## ordered GeS1.5Se0.5, isolated sheet
GLLB-SC results
directional harmonic mean hole mass ⟨1/m_h*⟩⁻¹: 0.370 mₑ

## TiSi5N8 (I-4)
MACE-MPA-0 (machine-learned potential) results
formation enthalpy: -1.02 eV atom⁻¹

## SnWO5 (Pmn21), -4.5% biaxial strain in the (010) plane
PBEsol results
V/N: 13.1 Å3/atom

## ZrSi3O8 (C222)
WC results
remark: doubtful
directional harmonic mean hole mass ⟨1/m_h*⟩⁻¹: 2.926 mₑ

## BaAg4La (F-43m)
PBEsol results
density: 8.402 g/cm3
mean nearest-neighbour distance: 3.075 Å
cell length a: 8.240 Å
mean distance d_avg of the 6 nearest atoms from the Ag site: 2.913 Å

## cubic perovskite BaNbO3, under biaxial strain of -3% in the (001) plane
MACE-MPA-0 (machine-learned potential) results
V/N: 13.7 Å3/atom
experiment: unstrained BaNbO3 (Pm-3m): volume = 13.18 Å³/atom (diffraction)

## HfSnSi2O8 (I-4m2)
PBE results
density: 6.002 g/cm3
mean nearest-neighbour distance: 1.731 Å
cell length a: 6.626 Å
lattice parameter c: 6.066 Å
mean distance d_avg of the 8 nearest atoms from the Sn site: 2.211 Å

## ordered RuGe0.5Si0.5 (P21/m)
PET-OMat-S (machine-learned potential) results
V/N: 14.3 Å3/atom